Calculated properties

HSEsol run on Cu2HfRb2Te4 [C2/m], (110) slab, 11.9 Å thick film finished: CBM depth below vacuum = 3.46 eV
PET-MAD-S 1.6 (machine-learned potential) run on hexagonal tungsten mononitride [P-6m2], Zr on the W site, 1 in every 18 substituted finished: ΔE_sub = -3.42 eV
DFT-HSE06 run on Nb2P3Ta [Cm], neutral interstitial H atom, supercell size: 48 atoms, reference: pure elements (remark: doubtful: it includes the strain energy of another functional's geometry) finished: defect formation energy = -0.09 eV
DFT-PBEsol run on Ni2Pt [Cmcm], (001) slab, 9.2 Å thick film finished: specific surface energy = 2.51 J m-2
r2SCAN+D3(BJ) run on Cd5HgTe6 [C2], (100) slab, 20.7 Å thick film (remark: doubtful: it includes the strain energy of another functional's geometry) finished: specific surface energy = 0.40 J m-2
rVV10 run on HfS6SnV [Cm], 2D form, 1L finished: ionization potential (IP) = 6.19 eV
MACE-MPA-0+D3(BJ) (machine-learned potential) run on BiCuS2 [Fdd2] (remark: doubtful: it relaxed to a cell whose proportions differ from the given one's by over 8%) finished: cell volume per atom = 20.7 Å3/atom; vs measured: BiCuS2 (Pnma): volume 21.81 Å³/atom (diffraction)
DFT-HSE06 run on BeS2Zn [Pna2_1], (100) slab, 12.4 Å thick film finished: computed E_gap = 4.31 eV
HISS run on La3NZn, (11-20) thin film, ~11 Å thick, indexed on the ordered crystal's axes (remark: doubtful: this k-mesh is coarse for a metal) finished: E_vac − E_F = 2.19 eV
r2SCAN+SOC run on Al2CuPd [P4/mmm], neutral Cu antisite on the Al site, supercell size: 32 atoms, reference: pure elements (remark: doubtful: it includes the strain energy of another functional's geometry) finished: defect formation energy = 0.44 eV
PET-OMat-S (machine-learned potential) run on Mg6ZnIn2 [P-62m], (10-10) surface, 21.0 Å film finished: specific surface energy = 0.59 J m-2
DFT-r2SCAN run on Cu4MnTe2Se2 [C2] finished: cell volume per atom = 21.3 Å3/atom
DFT-r2SCAN run on Cr4MgMnSe8 [F-43m] finished: largest single-site spin moment (m_max) = 4.378 μB
SCAN+rVV10 run on Th2NSbO [I-4m2] finished: computed E_gap = 0.64 eV
DFT-r2SCAN run on MoNb5Ti2 [I4/mmm], Ta on the Nb site (14-fold site), 1 in every 20 substituted finished: average DOS within approximately ±0.4 eV of the Fermi level = 1.386 states/eV per atom
DFT-r2SCAN run on AlInMg3O6 [R3m], neutral Mg vacancy (site 3 of 3), supercell size: 33 atoms, reference: pure elements finished: defect formation energy = 9.50 eV
WC run on CF2Y2 [P-3m1], (11-20) slab, 9.1 Å thick film finished: computed E_gap = 0.86 eV
MACE-MPA-0 (machine-learned potential) run on RhSn2SrZn [P4/nmm] finished: G_VRH = 17.36 GPa, Hill-averaged Young's modulus = 47.30 GPa, elastic modulus C11 = 77.83 GPa, elastic modulus C12 = 31.99 GPa, elastic modulus C13 = 56.53 GPa, elastic modulus C33 = 93.62 GPa
r2SCAN+SOC run on HfS2Se2Ta [Cm] finished: computed E_gap = 0.00 eV
DFT-r2SCAN run on BiPt2Sn, (001) thin film, film thickness ca. 15 Å, Miller–Bravais indices {10-10} in the hexagonal parent, As substitution at the outermost Bi positions finished: E_vac − E_F = 5.15 eV
mTASK run on dittmarite-type H2KMnO5P (remark: not the ground state) finished: largest single-site spin moment (m_max) = 4.704 μB
DFT (LDA) run on AsPtSr, (11-20) thin film, ~11 Å thick, indexed on the ordered crystal's axes finished: E_vac − E_F = 3.99 eV
DFT-PBEsol run on Hf4ScZn5 [P4/mmm] (remark: without LO-TO splitting) finished: top zone-centre optical mode = 220 1/cm
DFT-r2SCAN run on Na2MnSiO4 [Pc], neutral Na vacancy (site 2 of 2), 32-atom cell finished: average displacement of first-nearest-neighbor atoms away from the defect site = 0.154 angstrom, maximum atomic displacement in the host lattice = 0.251 angstrom
EV93 run on ZrS2 (zirconium disulfide) [P2_1/m], (100) slab, 19.2 Å thick film finished: CBM depth below vacuum = 4.32 eV
DFT-r2SCAN run on CaGa2PdPt [P4/nmm], (100) slab, 4.1 Å thick film finished: computed E_gap = 0.00 eV
DFT-HSE06 run on CGe2Si2Sn [Cm] (remark: doubtful: it includes the strain energy of another functional's geometry) finished: ΔH_f = 0.38 eV/atom
DFT-r2SCAN run on SrGa2O4 (strontium gallate) [I-42d], neutral Sr vacancy, 28-atom simulation cell finished: total spin moment per cell = 2 μB, largest single-site spin moment (m_max) = 0.182 μB
DFT-HSE06 run on AlIn2N3 [I-4m2], (100) slab, 5.1 Å thick film finished: computed E_gap = 1.35 eV
DFT-PBEsol run on Ti3GeC [Cmcm], (110) surface, 9.1 Å film finished: average DOS within approximately ±0.2 eV of the Fermi level = 0.837 states/eV per atom
DFT-PBEsol run on Ga6LaY2 [P-31m] finished: average DOS within approximately ±0.4 eV of the Fermi level = 0.476 states/eV per atom
DFT-r2SCAN run on TaCo4Al5 [P4/mmm], (110) surface, 4.0 Å film finished: specific surface energy = 2.39 J m-2